First-principles data

r2SCAN+rVV10 gives Na2GeS3 (P-1) a density of 2.68 g/cm³, an energy above competing phases of 22 meV/atom and a cohesive energy of 3.57 eV/atom. Experimentally, Na2GeS3 (monoclinic, P21/c) has a density of 2.51 g/cm³. DFT-r2SCAN predicts that Pd₆Ag₅Ga (Immm) has a density of 10.92 g/cm³, an energy above competing phases of 6 meV/atom, a cohesive energy of 3.70 eV/atom and a states at Fermi level of 0.24 per eV per atom. r2SCAN+rVV10 predicts that Ca₂CdSe₃ (Cc) has a volume of 32.6 Å³/atom. r2SCAN's bands fitted to HSE06's (with spin-orbit coupling) gives CsGaS2-mC16 (C2/c) a band gap of the bands used, in HSE06 with spin-orbit coupling of 4.29 eV. r2SCAN+rVV10 gives Sc₅SbTe₅ (C2/m) a bulk modulus of 58 GPa. a model fitted to full electron-phonon transport (PBEsol, on bands fitted to HSE06's, with spin-orbit coupling) gives 3R-ZrCl₂ (R3m) a best power factor with electrons, as a mean over directions, by a model fitted to full matrix elements of 20 μW/(cm K²). DFT-HSE06 predicts that Mg₃SiO₅ (P6₃mc) has a calculated band gap of 3.58 eV. r2SCAN, for the best-conducting or the mean polarisation predicts that MnCo₅Ga₆ (P4/mmm) (remark: above a zero of ε1 at 1.58 eV that is too damped to count) has an energy of the lowest plasmon for the best-conducting or the mean polarisation of 18.50 eV. DFT-r2SCAN predicts that the (110) surface of BaCu2O2 (I41/amd) has a surface energy of 0.80 J/m2. DFT-r2SCAN gives Ba₂SiTe₄ (P2₁/m) an electronic permittivity by r2SCAN of 6.48. r2SCAN with independent particles and G0W0's gap, where absorption reaches 1 per μm predicts that cassiterite (SnO₂) (gap: G0W0, wavelength: 193, thickness: 500) (remark: 0.78 eV above the gap) has a photon energy at which absorption reaches 1 per μm of 4.09 eV. DFT-r2SCAN predicts that the (112) surface of D022 NbAl3 (I4/mmm) has a surface energy of 1.82 J/m2. DFT-r2SCAN predicts that ZrTaN2 (P4/mmm) has a density of 11.05 g/cm³, an energy above competing phases of 219 meV/atom, a cohesive energy of 7.22 eV/atom and a states at Fermi level of 0.39 per eV per atom. DFT-r2SCAN predicts that Sc11Mg9Rh4 (Cmmm) (remark: the magnetic order is undecided) has a largest atomic moment of 0.29 μB, a magnetisation of 0.02 T, a size of the spin polarisation at Fermi level of 1 % and a lead of parallel spins over the best other order of 0.0 meV per magnetic atom. DFT-r2SCAN predicts that Ga₃BN₄ (Pmn2₁) has an energy of formation of -0.69 eV/atom. r2SCAN+U predicts that Cu₂Sc₂O₅ (Pna2₁) has a bulk modulus of 156 GPa. r2SCAN+rVV10 gives Dy₅Sb₂ (Cmcm) a volume of 28.1 Å³/atom. DFT-r2SCAN predicts that the (100) surface plane of MnFeGa₂ (I4/mmm) has a surface energy of 1.45 J/m2. DFT-r2SCAN gives the (100) surface of BaAg8Al4 (I4/mmm) a surface energy of 0.85 J/m2. r2SCANh predicts that AgCuInGaTe₄ (I4̄) has a calculated band gap of 1.11 eV. r2SCAN+rVV10 gives BeIn₂Te₄ (I4̄) a net moment of 0.00 μB/atom. DFT-r2SCAN gives ordered Mg₀.₇₅Zn₀.₂₅O (Pmn2₁) an energy of formation of -2.56 eV/atom. Boltzmann equation in PET-MAD, on a structure that the potential relaxed and DFT didn't gives Sc₃AsTe₃ (P2₁/m) (temperature: 300, grain: 20) (remark: without scattering by electrons) a mean lattice thermal conductivity at 300 K by the Boltzmann equation in a learned potential of 3.71 W/(m K), a lattice thermal conductivity in its best direction at 300 K by the Boltzmann equation in a learned potential of 5.17 W/(m K), a lattice thermal conductivity in its worst direction at 300 K by the Boltzmann equation in a learned potential of 2.59 W/(m K), a ratio of the best direction's lattice thermal conductivity to the worst's at 300 K by the Boltzmann equation in a learned potential of 2.00, a mean lattice thermal conductivity with one isotope of each element at 300 K by the Boltzmann equation in a learned potential of 3.78 W/(m K) and a lattice thermal conductivity along a at 300 K by the Boltzmann equation in a learned potential of 2.67 W/(m K). DFT-r2SCAN predicts that the (101̄4) surface plane of Sc₂SiTe (R3̄m) has a surface energy of 0.67 J/m2. r2SCAN+rVV10, from the optical spectrum predicts that In₂Sb₂Se₅ (P3̄m1) has a plasma energy of the free electrons of 1.81 eV. DFT-HSE06 predicts that Hg₂TeO₅ (Pna2₁) has a calculated least direct gap of 1.86 eV. r2SCAN+rVV10 predicts that Sn₃Sb₄ (R3̄m) has a density of 6.85 g/cm³, an energy above competing phases of 19 meV/atom, a cohesive energy of 3.08 eV/atom and a states at Fermi level of 0.33 per eV per atom. DFT-PBEsol gives TiVN₂ (R3̄m) a density of 5.95 g/cm³, an energy above competing phases of 99 meV/atom and a states at Fermi level of 0.54 per eV per atom. DFT-r2SCAN predicts that TiCuIn (Cmcm) has a volume of 16.4 Å³/atom. DD-r2SCANH with spin-orbit coupling gives weberite Ca₂Sb₂O₇ a calculated band gap of 5.26 eV. Experimentally, it has an optical gap of 4.5 eV (from a Tauc plot, at an unstated temperature, by diffuse reflectance, on a powder). DFT-r2SCAN gives MoRu₃ (P6̄m2) a shear modulus of 151 GPa and a Young's modulus of 390 GPa. r2SCAN+rVV10 predicts that AgPS₃ (C2/m) has a density of 3.72 g/cm³, an energy above competing phases of -1 meV/atom and a cohesive energy of 3.43 eV/atom.